Within DFT-PBEsol, Nb4Zn2AgAl6Si3 in Pmm2 is found to have an atomic volume of 15.3 Å³/atom. Within HSE06@PBE, a (100)-oriented surface of theta-Al2O3 in C2/m (17.2 Å film) is found to have an ionization energy of 8.19 eV. The (001) surface of CaGe in Cmcm (3.9 Å film) was studied in DFT-r2SCAN, where its work function φ equals 2.88 eV. Within DFT-HSE06, a Fe-for-Sc substitution (site 2 of 3) in InSc3Al2N6 in P3m1 (1 in 9) is found to have a calculated widest band gap in the vicinity of the Fermi level of 2.733 eV, a calculated HOMO-LUMO energy gap ΔEHL of 2.733 eV, a net spin magnetic moment per cell of 5 μ_B and a largest on-site spin moment of 3.988 μ_B. Within DFT-PBEsol, VTaO4 in Cmmm is found to have a lattice parameter a of 6.556 angstrom, a unit cell dimension b of 6.660 angstrom, a c of 2.995 angstrom, a calculated density of 7.514 g/cm3, a mean nearest-neighbour distance of 1.987 angstrom and a shortest interatomic distance of 1.979 angstrom. Ag2S in Cmcm (under -2.4% of biaxial strain in the (001) plane) was studied in PBE+D3(BJ), where its calculated widest band gap in the vicinity of the Fermi level equals 1.413 eV and its calculated HOMO-LUMO energy gap ΔEHL equals 1.413 eV. Experiment gives unstrained Ag2S (P21/c) a band gap of 1.1 eV (approximate). LiGaS2 in Pna21 was studied in HSE06@PBE, where its calculated band-gap energy equals 4.22 eV. As measured, LiGaS2 (Pna21) has a band gap of 4.15 eV (orthorhombic Pna21, single crystal, optical absorption). A (100) film of CoCu4 (about 7 Å thick ({211} on the underlying cubic axes)) was studied in DFT-PBEsol, where its lattice parameter a equals 2.472 angstrom, its unit cell dimension b equals 6.163 angstrom, its mean nearest-neighbour distance equals 2.456 angstrom and its thickness t measured between outermost atomic centres equals 6.384 angstrom. Within DFT-r2SCAN, a (001)-oriented surface of W2MoSi6 in C222 (6.6 Å film) is found to have a work function φ of 4.25 eV. Mg6SSe2Te3 in Cm was studied in PBE+D3(BJ), where its formation enthalpy equals -1.04 eV atom⁻¹. ordered Zn0.75Cd0.25Se in I-42m was studied in PBE+D3(BJ), where its arithmetic mean of the Voigt and Reuss shear moduli equals 18.18 GPa and its modulus of elasticity (Hill average) equals 45.26 GPa. Within DFT-r2SCAN, a (001)-oriented surface of SnSe2 in Fd-3m (5.5 Å film) (remark: doubtful: it includes the strain energy of another functional's geometry) is found to have a surface energy σ of 0.29 J m-2.